FeLi₄O₅ (I4/m, #87) | r2SCAN | average volume per atom 8.2 Å3/atom
CrKO₆Sb (P2/c, #13) | r2SCAN | average volume per atom 15.9 Å3/atom
BeIr₃P₂Zr₃ (P6̄2m, #189) | PBEsol, fully quasi-harmonic | mean linear thermal expansion coefficient at room temperature (full QHA, PBEsol) 7.3 10⁻⁶/K
CaBr2O4 (C2/m) | r2SCAN | electronic part of the relative permittivity at the r²SCAN level 4.11
WMo3Te6Se2 (P-6m2) | r²SCAN+D4 | heat of formation -0.36 eV atom⁻¹
B2 PbTe | r²SCAN+rVV10 | hyperbolic window width ΔE 0.00 eV | CIELAB chroma C*ab 2 | CIELAB lightness 83 | red–green coordinate a* -2 | CIELAB yellow-blue coordinate b* 1 | minimum plasma frequency over polarization directions 4.39 eV
I₄Na₂Sn (Fmmm, #69) | r2SCAN | crystal density 4.15 g/cm3 | energy relative to competing phases 7 meV atom⁻¹ | atomisation energy per atom 2.56 eV atom⁻¹
PdSnYb (Pnma, #62) | PBEsol, Reuss's bound at 300 K | Reuss-averaged bulk modulus at room temperature (PBEsol) 80.4 GPa
Mg₂O₈Ti₃ (C2/m, #12) | r2SCAN | calculated bandgap 2.99 eV
CaGa₂S₄ (Cccm, #66) | r2SCAN | average volume per atom 22.2 Å3/atom; vs expt.: CaGa2S4 (P21/c): volume 22.55 Å³/atom (270 K, diffraction)
GaO₅ScZn₂ (R3m, #160) | r2SCAN | electron effective mass 0.35 m₀
γ-AgI | r2SCAN | static k value 6.6; vs expt.: static permittivity 10 (sphalerite)
AlB₄Mg (P6/mmm, #191) | time-dependent LDA | main EELS peak energy (TDDFT) 21.7 eV
LiAg4SbO4 (P2/c) | r²SCAN+rVV10 | median-to-maximum ratio of the plasma frequencies along the three principal axes 0.98
CaNiSi (Pnma, #62) | r2SCAN | total magnetic moment per atom 0.00 μB/atom
AsBe₂Li₂Sb (P4̄m2, #115) | r2SCAN | total magnetic moment per atom 0.00 μB/atom
AlLaMg (Imma, #74) | r²SCAN+rVV10 | total magnetic moment per atom 0.00 μB/atom
BeF₆FeK₂ (I4/mmm, #139) | r²SCAN+U | largest site-resolved magnetic moment 3.44 μB | volume magnetization μ0M 0.00 T | energetic preference for ferromagnetism over the lowest-lying alternative ordering -1 meV per magnetic atom
MgPt₂Sc (Fm3̄m, #225) | r2SCAN | crystal density 11.45 g/cm3 | energy relative to competing phases 13 meV atom⁻¹ | atomisation energy per atom 5.40 eV atom⁻¹ | density of states at the Fermi level 0.48 per eV per atom
I₂Pb (P6₃/mmc, #194) | HSE06 | calculated bandgap 2.62 eV; vs expt.: I2Pb (P-3m1): band gap 2.34 eV (298 K)
FOSm (R3̄m, #166) | r2SCAN | crystal density 7.23 g/cm3 | energy relative to competing phases -50 meV atom⁻¹; vs expt.: FOSm (phase not stated): density 7.17 g/cm³
ClCsF₆Sb₂ (Imm2, #44) | r²SCAN+rVV10 | wavenumber of the lowest optical phonon at the Γ point -45 cm-1 | highest phonon frequency at Γ with the non-analytical term correction 577 cm-1
Ag2HF3 (P-1) | r2SCAN | heat of formation -1.31 eV atom⁻¹
AgScS2 (Pbcn) | r²SCAN+rVV10 | average volume per atom 18.8 Å3/atom
BCaIr (Cmce, #64) | r²SCAN, for the best-conducting or the mean polarisation (remark: above a zero of ε1 at 3.97 eV that is too damped to count) | lowest plasmon resonance energy (max-conductivity or avg. polarization) 13.21 eV
Ba₂CsLuS₄ (Cmmm, #65) | DD-r²SCANH with spin-orbit coupling | DD-r²SCANH direct–fundamental gap difference Eg,dir − Eg 0.00 eV
LuNiSn₄ (Cmcm, #63) | PBEsol | heat of formation -0.39 eV atom⁻¹
Ag₃Br₃ClI (C2/m, #12) | r²SCAN+rVV10 | total magnetic moment per atom 0.00 μB/atom
BeNi₂Si₂ (P3̄m1, #164) | PBEsol | resistivity ρ at 300 K 7.0 μΩ·cm
CaPb₃Sn (Cmmm, #65) | r2SCAN | heat of formation -0.28 eV atom⁻¹
CrNbP (Pnma, #62) | r2SCAN | average volume per atom 13.6 Å3/atom
CrKS₄Th (I4mm, #107) | r²SCAN+rVV10 | electron effective mass 0.34 m₀